Computed values

At the LDA level, GaAl2P2As (P3m1) shows a theoretical direct band gap of 1.662 eV.
At the PBE+D3(BJ) level, Mo2Se3Te (P3m1) shows an atomic volume of 21 Å³ per atom.
According to PBEsol, dhcp Au (-0.75% [0001] uniaxial strain) has an atomic volume of 17 Å³ per atom. Experimentally, unstrained Au (Fm-3m) has a volume of 16.88 Å³/atom (293 K, diffraction).
At the PBE level, Hf2O8TiZr (P-42m) (under biaxial strain of -4.5% in the (001) plane) shows a lattice parameter a of 4.850 Å, a c-axis lattice parameter of 5.317 Å, a mass per unit volume of 8.284 g/cm3, a ⟨dNN⟩ of 1.957 Å, a smallest first-neighbour distance of oxygen of 1.853 Å and a longest O–neighbour distance in the first coordination sphere of 2.219 Å.
At the PBE level, Ni3S2 (R32) shows a c-axis resistivity scaling figure of merit (ρ0λ) of 18.51 10⁻¹⁶ Ω m².
At the PBEsol level, C2K2Pt (P-3m1) shows a CBM effective mass of 0.24 m_0.
At the LDA level, B1 CHf (remark: without LO-TO splitting) shows an ω_max(Γ) of 460 cm⁻¹.
According to PBEsol, a two-dimensional (2D) nanosheet of In2SSe has a heat of formation of -0.5 eV/atom.
According to MACE-MPA-0 (machine-learned potential), MgO8Rh4 (R3m) has an atomic volume of 12 Å³ per atom.
At the GW (G0W0@PBE) level, rock-salt MgSe (Fm-3m) shows a theoretical direct band gap of 3.912 eV. Experiment gives MgSe (zinc blende, F-43m) a band gap of 4.05 eV (300 K).
At the PET-OMat-S (machine-learned potential) level, Ti2CrN3 (C2/m) shows a heat of formation of -1.3 eV/atom.
At the PBEsol level, Ca5CdO6 (Cm) shows a CBM effective mass of 0.42 m_0.
At the LDA level, NiRu (P4/mmm) shows an electronic DOS in a window of about ±0.2 eV centered on the Fermi energy of 1.332 states/eV per atom and an average band velocity magnitude at EF of 3.848 10⁵ m/s.
According to PBE, AsB7N6 (I-4m2) has a theoretical band gap of 0.0 eV.
At the PET-MAD-S 1.6 (machine-learned potential) level, BaO6SnZr2 (Pmm2) (under biaxial strain of -1% in the (001) plane) shows an atomic volume of 15 Å³ per atom.
At the PET-OMat-S (machine-learned potential) level, AlB4InN6 (P3m1) shows a Voigt–Reuss–Hill shear modulus of 176.3 GPa, a VRH-averaged elastic modulus E of 425.3 GPa, a single-crystal elastic constant C11 of 425.7 GPa, a single-crystal elastic constant C12 of 119.6 GPa, a single-crystal elastic constant C13 of 111.9 GPa and a single-crystal elastic constant C33 of 671.9 GPa.
According to PBEsol, Al5AsIn2P2Sb4 (Cm) (-1% [100] uniaxial strain) has a theoretical band gap of 0.5 eV.
According to SevenNet-l3i5 (machine-learned potential), NbO2 (C2/m) (under biaxial strain of +1.2% in the (100) plane) has an atomic volume of 14 Å³ per atom. Experiment gives unstrained NbO2 (I41/a) a volume of 11.68 Å³/atom (diffraction).
According to PBEsol, Al2Ga3InN6 (Pm) has a CBM effective mass of 0.18 m_0.
At the SCAN level, Ag2AsIPb (P3m1) shows a heat of formation of -0.2 eV/atom.
According to PBEsol, Cu2Se2Tl (I4/mmm) has a theoretical band gap of 0.0 eV.
At the vdW-DF2 level, Co6MoW (P-6m2) shows a magnetization M of 0.2 μB/atom.
At the PBEsol level, Ge4Ni2PdRu (Pm) (under biaxial strain of +1% in the (001) plane) shows an atomic volume of 14 Å³ per atom.
At the HSE06 level, CdS (P63/mmc) shows a theoretical band gap of 1.8 eV. Experiment gives CdS (phase not stated) a band gap of 2.5 eV (macroscopic crystal).